1. Pt2Pd8Bi (C2/m): optPBE-vdW calculated band gap 0.00 eV
2. Eu2RuH6(1 1 0) surface (Fm-3m), 5.2 Å thick: HSE06 calculated band gap 1.75 eV
3. CdS (R3m): PBEsol calculated band gap 1.06 eV; vs experiment: CdS (P63mc): band gap = 2.58 eV (at 1.3 K)
4. HfSSe (P21/m): HSEsol calculated band gap 1.20 eV
5. Zr2S3(11-20) surface (R-3), 12.3 Å thick: vdW-DF3-opt2 calculated band gap 0.00 eV
6. SrNi2Si (Pmmn): HSE06 calculated band gap 0.00 eV
7. BaAuNiSn2, (100)-oriented film, ~9 Å thick, indexed on the ordered crystal's axes, outermost Sn replaced by Si: HSE06 calculated band gap 0.00 eV
8. Ti4FeRh (P4/mmm), (101) surface, 5.7 Å film: PBEsol calculated band gap 0.00 eV
9. Y3AlO (R-3m): LDA calculated band gap 0.00 eV
10. MgTe(1 0 0) surface (P42/mnm), 15.5 Å thick: TASK calculated band gap 4.20 eV; vs experiment: bulk MgTe (zincblende, F-43m): band gap = 3.4 eV (direct, low temperature)
11. CsAlSe2(1 1 0) surface (Ama2), 13.8 Å thick: r²SCAN calculated band gap 2.84 eV
12. NaIn2I3(0 0 1) surface (Immm), 14.3 Å thick: HSE06 calculated band gap 2.47 eV